Task: estimate the AMSET without the carriers' screening of phonons (r²SCAN's bands fitted to HSE06's, with spin-orbit coupling) result for orthorhombic SrSnS₃ (Pnma, no. 62).
Answer: μh (AMSET, 900 K) 3 cm² V⁻¹ s⁻¹, AMSET power factor S²σ at optimal hole doping at 900 K 6.1 μW/(cm K²), AMSET-predicted Seebeck coefficient α at nh = 10¹⁹ cm⁻³ and T = 900 K 512 μV/K, dimensionless figure of merit at 900 K, optimized over hole concentration, for an assumed phonon thermal conductivity 0.46, μh (AMSET, 900 K, second-best axis) 4 cm² V⁻¹ s⁻¹ and hole POP scattering rate at 900 K (undoped crystal) 553.6 per ps

Q: What does HSE06 give for pyrochlore Lu₂V₂O₇?
A: The highest magnetic moment on any atom is 0.82 Bohr magnetons, the spontaneous magnetization is 0.19 T and the energy by which FM order is favored over the best competing order is 5 meV per magnetic atom.
As measured, it has an ordered moment of 0.95 μB (powder, for V, 5 K, SQUID saturation moment per V) and a net moment of 0.176 μB/atom (at 5 K, by magnetisation measurements, on a polycrystal).